{"compound": "TlPb2BiTe4", "space_group": "Cmmm", "method": "HSE06", "calculated direct gap E_g^dir [eV]": 0.83}
{"compound": "AcGaO3", "space_group": "R-3c", "method": "r²SCAN", "calculated direct gap E_g^dir [eV]": 3.97}
{"compound": "Ac4BiSb3O4", "space_group": "Cm", "method": "r2SCAN+rVV10", "calculated direct gap E_g^dir [eV]": 0.14}
{"compound": "Cs2PdC2", "space_group": "P-3m1", "method": "HSE06", "calculated direct gap E_g^dir [eV]": 2.65}
{"compound": "RaTa2N4", "space_group": "I4/mmm", "method": "r²SCAN", "calculated direct gap E_g^dir [eV]": 0.64}
{"compound": "KTlO", "space_group": "C2/m", "method": "r2SCAN+rVV10", "calculated direct gap E_g^dir [eV]": 2.11}
{"compound": "antimonyl chloride (SbOCl)", "space_group": "P2_1/c", "method": "HSE06", "calculated direct gap E_g^dir [eV]": 3.61}
{"compound": "α-tellurium dioxide", "space_group": "P4_12_12", "method": "HSE06", "calculated direct gap E_g^dir [eV]": 4.22, "measured": "smallest direct gap = 3.79 eV (alpha-TeO2 (paratellurite), powder, diffuse reflectance spectroscopy)"}
{"compound": "Pr2O3", "space_group": "P-4m2", "method": "HSE06", "remark": "4f levels left out", "calculated direct gap E_g^dir [eV]": 2.99}
{"compound": "Lu3Ge2F17", "space_group": "P-1", "method": "HSE06", "calculated direct gap E_g^dir [eV]": 7.73}
{"compound": "Mg5ScAl7Si5N18", "space_group": "P1", "method": "HSE06", "calculated direct gap E_g^dir [eV]": 4.84}
{"compound": "CsClO3", "space_group": "R3m", "method": "HSE06", "calculated direct gap E_g^dir [eV]": 6.99}
{"compound": "ellisite (Tl3AsS3)", "space_group": "R3m", "method": "HSE06", "calculated direct gap E_g^dir [eV]": 1.75}
{"compound": "CuNbCl6", "space_group": "P3", "method": "HSE06", "calculated direct gap E_g^dir [eV]": 1.92}
{"compound": "CsRbPdC2", "space_group": "P3m1", "method": "HSE06", "calculated direct gap E_g^dir [eV]": 2.56}
{"compound": "Tl2Si4O9", "space_group": "P6_3/m", "method": "HSE06", "calculated direct gap E_g^dir [eV]": 4.48, "calculated band gap with SOC [eV]": 4.21}
{"compound": "lead aluminate (PbAl2O4)", "space_group": "Ama2", "method": "HSE06", "calculated direct gap E_g^dir [eV]": 5.27}
{"compound": "Zn2I3Cl", "space_group": "C2", "method": "HSE06", "calculated direct gap E_g^dir [eV]": 4.15}
{"compound": "chalcopyrite zinc tin arsenide", "method": "HSE06", "calculated direct gap E_g^dir [eV]": 0.69, "measured": "band gap = 0.73 eV (chalcopyrite, at Γ)"}
{"compound": "TlAg5CdSe4", "space_group": "Cm", "method": "HSE06", "calculated direct gap E_g^dir [eV]": 0.87}
{"compound": "double perovskite Ba2CoMoO6", "method": "r2SCAN+U", "calculated direct gap E_g^dir [eV]": 2.19}
{"compound": "Tl2PbHfS4", "space_group": "C2/c", "method": "HSE06", "calculated direct gap E_g^dir [eV]": 2.34}
{"compound": "ScHO", "space_group": "F-43m", "method": "HSE06", "calculated direct gap E_g^dir [eV]": 5.01}
{"compound": "CsKCdSiS4", "space_group": "I-4", "method": "r²SCAN", "calculated direct gap E_g^dir [eV]": 3.34}
{"compound": "Li2CuTaO4", "space_group": "P2/c", "method": "HSE06", "calculated direct gap E_g^dir [eV]": 3.64}
{"compound": "wurtz-stannite AgCd2GaSe4", "space_group": "Pmn21", "method": "HSE06+D3", "calculated direct gap E_g^dir [eV]": 1.60, "density [g/cm^3]": 5.76, "energy relative to competing phases [meV atom⁻¹]": 1, "measured": "band gap = 1.7 eV (293 K, optical absorption edge); AgCd2GaSe4 (orthorhombic wurtzite superstructure): density = 5.763 g/cm³ (calculated from lattice parameters)"}
{"compound": "VB3O7", "space_group": "P1", "method": "r²SCAN", "calculated direct gap E_g^dir [eV]": 3.39}
{"compound": "K3AgW2O8", "space_group": "C2/c", "method": "HSE06", "calculated direct gap E_g^dir [eV]": 4.98}
{"compound": "LiInSnTe4", "space_group": "I-4", "method": "HSE06", "calculated direct gap E_g^dir [eV]": 1.71}
{"compound": "neodymium tantalate (NdTaO4)", "space_group": "Cmc2_1", "method": "HSE06", "remark": "4f levels left out", "calculated direct gap E_g^dir [eV]": 5.25}
{"compound": "Rb2KZrOF5", "space_group": "I4mm", "method": "HSE06", "calculated direct gap E_g^dir [eV]": 6.32}
{"compound": "beryllium arsenide (Be3As2)", "space_group": "Pn-3m", "method": "HSE06", "calculated direct gap E_g^dir [eV]": 0.58}